TaVO5 (Pmm2), +4.5% shear strain between [010] and [001] / GLLB-SC / electron effective mass: 2.63 m_e
Sn₃GeO₈ (R-3) / PET-OMAD-S+D3(BJ) (machine-learned potential) / shear modulus (Hill average): 112.8 GPa / Young's modulus (Hill average): 289.1 GPa / elastic constant C11: 388.6 GPa / elastic constant C12: 161.0 GPa / elastic constant C13: 116.8 GPa / elastic constant C33: 414.7 GPa
wurtzite MgO / rigid-ion Morse (force field) / volume: 12 Å³/atom [lab value: MgO (Fm-3m): volume 9.33 Å³/atom (298 K, diffraction)]
SrHfO₃ (Pnma), ε_biax = +3.6% in the (001) plane, all other strains zero / PBEsol / mean in-plane stress, positive in tension: 11.68 GPa
InGa₃AlN₅ (P1), ordered P1 structure with 80% unlike-atom pairs / GFN1-xTB (tight binding) / bulk modulus: 95 GPa
brookite TiO₂ (Pbca), under uniaxial strain of -1% in the [001] direction / LDA / hole mass (harmonic mean over directions): 1.474 m_e [lab value: unstrained TiO2 (anatase, I41/amd): hole mass 0.8 m_e]
MnFeAlAs (P21), -1% uniaxial strain along [100] / PBEsol / magnetic moment: 0.8 μB/atom
Ru₂GeSi (P2₁), under uniaxial strain of +1.5% in the [100] direction / MACE-MPA-0 (machine-learned potential) / energy relative to the unstrained cell: 1.546 meV/atom / uniaxial stress, positive in tension: 2.323 GPa
Nb₂O₅ (Pmm2), -1% equibiaxial strain in (010) / SevenNet-0 (machine-learned potential) / energy relative to the unstrained cell: 3.651 meV/atom / mean in-plane stress, positive in tension: -4.494 GPa
Ga₄Te₃Se (P3m1), under uniaxial strain of +1% in the [0001] direction / r2SCAN / hole mass (harmonic mean over directions): 0.278 m_e
hexagonal close-packed Ni / PBE / magnetic moment: 0.6 μB/atom [lab value: Ni (fcc, Fm-3m): saturation moment per atom 0.604 μB]
ScInAlN3 (Imm2), -1% uniaxial strain along [100] / PBE / volume: 11 Å³/atom
AgO (P4₂/mmc), -0.8% equibiaxial strain in (001) / PBE / density of states within about 0.2 eV of the Fermi level: 0.450 states/eV per atom / mean Fermi velocity: 3.505 10⁵ m/s / energy relative to the unstrained cell: 0.665 meV/atom / mean in-plane stress, positive in tension: -0.797 GPa
MnSiN₂ (Pna2₁), +0.5% equibiaxial strain in (010) / PBEsol / volume: 10 Å³/atom [lab value: unstrained MnSiN2 (Pna21): volume 10.89 Å³/atom (diffraction)]
HfZrAs₃Se (P4mm), +2% equibiaxial strain in (110) / LDA / computed band gap: 0.0 eV
In₃P₂As (P3m1) / GFN1-xTB (tight binding) (remark: without LO-TO splitting) / highest zone-center phonon: 337 cm-1
Pb₃SnTi₂O₉ (P4mm) / r2SCAN / computed band gap: 2.0 eV
Ti₈CN₃ (C222), under 4 GPa pressure / PBEsol / longest distance from C to its first shell of neighbours: 2.066 Å / change in volume: -2.036 %
V4CN3 (P3m1), -0.75% uniaxial strain along [11-20] / MACE-MPA-0 (machine-learned potential) (remark: doubtful: it relaxed to a cell whose proportions differ from the given one's by over 8%) / energy relative to the unstrained cell: 0.102 meV/atom / uniaxial stress, positive in tension: -0.426 GPa
CdZnSeTe (R3m) / r2SCAN0 / computed band gap: 2.4 eV
wurtzite InN (P63mc) / LDA / bulk modulus: 144 GPa [lab value: bulk modulus 144 GPa (wurtzite, X-ray diffraction)]
Mg₂MnZnO₄ (P4mm) / PBE (remark: not the ground state) / density of states within about 0.2 eV of the Fermi level: 0.061 states/eV per atom / spin polarisation near the Fermi level: 26.65 % / largest spin moment on one atom: 4.879 μB
Cd₂ZnTe₃ (P3m1), ordered P3m1 structure with 17% unlike-atom pairs / PBEsol / computed smallest direct gap: 0.512 eV
Li₂PtGa (F-43m) / PBEsol / volume: 13 Å³/atom [lab value: volume 13.97 Å³/atom (diffraction)]
SbAlO3 (P4mm), at 1 GPa / LDA / computed smallest direct gap: 1.976 eV
Pd₃Cu (Cmmm), +0.8% equibiaxial strain in (001) / PBE / density of states within about 0.2 eV of the Fermi level: 1.164 states/eV per atom / mean Fermi velocity: 3.182 10⁵ m/s / mean in-plane stress, positive in tension: 2.080 GPa
Zn2SnGeO6 (R3) / MACE-MPA-0+D3(BJ) (machine-learned potential) / elastic constant C44: 81.29 GPa
Pt₃Ag (Pm-3m), in the Pt₃Zn lattice / r2SCAN / computed band gap: 0.0 eV
Ba₂SnGeS₄, nanosheet / LDA / hole mass (harmonic mean over directions): 0.309 m_e
BaZn2As2 (Pnma), +1.5% uniaxial strain along [100] / PET-OMAD-S+D3(BJ) (machine-learned potential) / volume: 22 Å³/atom [lab value: unstrained BaZn2As2 (Pnma): volume 23.19 Å³/atom (diffraction)]
SnSi₅C₆ (Pm) / PBEsol / volume: 11 Å³/atom
Al₅InAs₆ (Cm) / GW (G₀W₀@PBE) / computed smallest direct gap: 2.157 eV